| crystal | space group | system | theory | remark | result | lab value |
|---|---|---|---|---|---|---|
| Cs2MgI4 | I4/mmm, no. 139 | - | PBEsol | - | mean clamped-ion dielectric constant 3.529; long-wavelength refractive index n_∞ averaged over polarisation directions 1.879; n_e − n_o -0.037 | - |
| Ca3ZnN2O | P4/mmm | - | PBEsol | - | frequency of the lowest Γ-point optical mode (negative values denote imaginary frequencies) 128.2 cm^-1 | - |
| Na2CaSnCl6 | R3, no. 146 | - | r2SCAN+rVV10 | - | directional harmonic mean hole mass ⟨1/m_h*⟩⁻¹ 3.562 m0 | - |
| MgIn2S4 | P-42m, no. 111 | - | r2SCAN | - | average volume per atom 25 Å³/atom | MgIn2S4 (Fd-3m): volume = 21.80 Å³/atom (diffraction) |
| K2NiF4-type Rb2ZnF4 | - | - | WC | - | frequency of the lowest Γ-point optical mode (negative values denote imaginary frequencies) 75.32 cm^-1 | - |
| Mg2Zn3Se3TeS | Cm, no. 8 | - | HSE06 | - | formation energy from the elements -1.0 eV per atom | - |
| LuSBr | Pmmn, no. 59 | using the TbSBr cell parameters | rVV10+SOC | - | computed band gap E_g 2.7 eV | - |
| AuBiW2O8 | P-1 | - | r2SCAN | - | computed band gap E_g 2.2 eV | - |
| β-Cu2HgI4 | - | under uniaxial strain of -3% in the [001] direction | r2SCAN | - | E(ε) − E(0) 1.441 meV/atom; tension-positive uniaxial stress -0.447 GPa | - |
| Na2PtSe2 | Cmc21, no. 36 | under uniaxial strain of +2.4% in the [010] direction | PET-MAD-S 1.6 (machine-learned potential) | - | frequency of the lowest Γ-point optical mode (negative values denote imaginary frequencies) 20.44 cm^-1 | - |
| ZrPdPt7 | Fmm2 | - | r2SCAN+SOC | - | average volume per atom 16 Å³/atom | - |
| SiGe | R-3m, no. 166 | +3% biaxial strain parallel to (11-20) | GFN1-xTB (tight binding) | without LO-TO splitting | highest-frequency Γ mode without LO–TO splitting 408 cm^-1 | Si0.5Ge0.5 (diamond-type random alloy, Fd-3m): highest zone-centre phonon = 490 cm⁻¹ (film, 300 K, Raman scattering) |
| Ba4Cd | I4/m, no. 87 | - | PBEsol | - | average volume per atom 49 Å³/atom | - |
| Cd2GeSiAs4 | I-42m | - | HSE06 | - | computed band gap E_g 0.0 eV | - |
| AgAuIn2 | P-3m1, no. 164 | - | PBEsol | - | frequency of the lowest Γ-point optical mode (negative values denote imaginary frequencies) 78.51 cm^-1 | - |
| GaNbO4 | I-4m2 | - | PET-OMat-S+D3(BJ) (machine-learned potential) | - | average volume per atom 13 Å³/atom | GaNbO4 (C2): volume = 12.59 Å³/atom (diffraction) |
| VSiC2 | Pmn21, no. 31 | using the WSiC2 cell parameters | r2SCAN | - | net magnetization 0.2 μB per atom | - |
| LiC2N2Br | C2/m | - | PBEsol | - | compression modulus 21 GPa | - |
| In2AsSb | Pmm2, no. 25 | - | optB86b-vdW | doubtful: it includes the strain energy of another functional's geometry | formation energy from the elements -0.1 eV per atom | - |
| FrPtF6 | R-3m | -1% biaxial strain in the (0001) plane | r2SCAN | doubtful: two programs disagree under PBEsol | average volume per atom 19 Å³/atom | - |
| Au4Sc | I4/m, no. 87 | - | r2SCAN+SOC | - | density of electronic states g(E) within roughly 0.2 eV on either side of the Fermi level 0.263 states/eV per atom | - |
| Ti2Pd2LiAg | Amm2, no. 38 | - | MACE-MPA-0 (machine-learned potential) | - | average volume per atom 16 Å³/atom | - |
| Ru4Al3Ge | Im-3m, no. 229 | - | r2SCAN | - | formation energy from the elements -0.6 eV per atom | - |
| ZrTa5Pd2Zn4 | I4/mmm, no. 139 | - | r2SCAN | doubtful: the cell and its end members may not have kept one structure | ΔE_mix vs. P4/mmm Zr3PdZn2 and P4/mmm Ta3PdZn2 8.768 meV/atom | - |